* CdPoO3 [Cc, monoclinic]: DFT-PBEsol energy of formation -1.08 eV/atom
* LiIrIn2 [Fm-3m, cubic]: DFT-PBE volume 17.5 Å³/atom; vs measured: volume 16.88 Å³/atom (diffraction)
* NaHP2O6 [Cc]: DFT-HSE06 calculated band gap 7.27 eV
* hexagonal Be3N2: DFT-PBE bulk modulus 212 GPa
* Nb3S4 [P63/m]: DFT-r2SCAN volume 19.5 Å³/atom
* Zn2Al2S5 [R-3m, rhombohedral]: r2SCAN+rVV10 net moment 0.00 μB/atom
* LaRh3B2 [P6/mmm, hexagonal], compare: mixture: RPBE against the same mixture energy in RPBE above the mixture of its competing phases 21 meV per atom
* Zn2PI [I-42d, tetragonal]: HSEsol volume 25.2 Å³/atom
* TlY2Cl7 [Cm, monoclinic]: DFT-HSE06 net moment 0.00 μB/atom
* Ba2GdMoO6 [C2/m, monoclinic]: r2SCAN+U net moment 0.00 μB/atom
* LuCo4Ge7 [P-43m, cubic]: DFT-r2SCAN net moment 0.00 μB/atom
* YOBr [P4/nmm]: DFT-r2SCAN electronic permittivity by r2SCAN 3.89
* AlMoO(PO4)2 [I4cm]: r2SCAN+U volume 13.2 Å³/atom; vs measured: AlMoO(PO4)2 (P4/ncc): volume 12.96 Å³/atom (diffraction)
* NaAg2F3 [R-3m, rhombohedral]: DFT-r2SCAN net moment 0.00 μB/atom
* MgBe4S5 [I-4, tetragonal]: DFT-r2SCAN energy of formation -1.26 eV/atom
* Pt2SnSe6 [P-31m, trigonal]: r2SCAN+rVV10 density 7.52 g/cm³, cohesive energy 4.00 eV/atom
* CsFeF3 [P4/mmm, tetragonal]: DFT-r2SCAN largest atomic moment 3.44 μB, magnetisation 0.00 T, lead of parallel spins over the best other order -55 meV per magnetic atom; vs measured: CsFeF3 (6H, P63/mmc): saturation moment per atom 0.262 μB
* CuZn2GaSe4 [Pmn2_1, orthorhombic]: r2SCANh net moment 0.00 μB/atom
* La3O2NBr2 [P3m1]: r2SCAN+rVV10 volume 22.6 Å³/atom
* Ta2W3N4 [P6_3/mmc, hexagonal]: DFT-r2SCAN shear modulus 185 GPa, Young's modulus 475 GPa
* ZnS2O7 [C2]: DFT-HSE06 calculated band gap 6.76 eV
* Nb6O13 [C2/m, monoclinic]: DFT-r2SCAN volume 13.7 Å³/atom
* α-Fe2O3: r2SCAN+U density 5.23 g/cm³, energy above competing phases -71 meV/atom; vs measured: density 5.2 g/cm³ (haematite)
* MnFeF6 [P2_1/c, monoclinic]: r2SCAN+U energy of formation -2.70 eV/atom
* Cu2(SO4)3 [R-3, rhombohedral]: DFT-r2SCAN largest atomic moment 1.04 μB, magnetisation 0.23 T, lead of parallel spins over the best other order 8 meV per magnetic atom
* InSBr [P21/c]: DFT-r2SCAN calculated band gap 2.83 eV
* Fe5Co3 [Cmmm, orthorhombic]: DFT-r2SCAN energy of formation -0.18 eV/atom
* MnP2O6 [C2, monoclinic]: DFT-PBE volume 22.8 Å³/atom; vs measured: MnP2O6 (C2/c): volume 12.59 Å³/atom (diffraction)
* rock-salt RbF [Fm-3m, cubic]: r2SCAN+U+rVV10 volume 21.8 Å³/atom; vs measured: volume 22.43 Å³/atom (diffraction)
* Mn5Ti3O12 [P1, triclinic]: r2SCAN+U density 4.71 g/cm³, energy above competing phases 19 meV/atom
* MnRhF6 [P-1]: r2SCAN+U largest atomic moment 3.43 μB, magnetisation 0.00 T, lead of parallel spins over the best other order -6.7 meV per magnetic atom
* LiCuNiF6 [R-3, rhombohedral]: r2SCAN+rVV10 volume 10.5 Å³/atom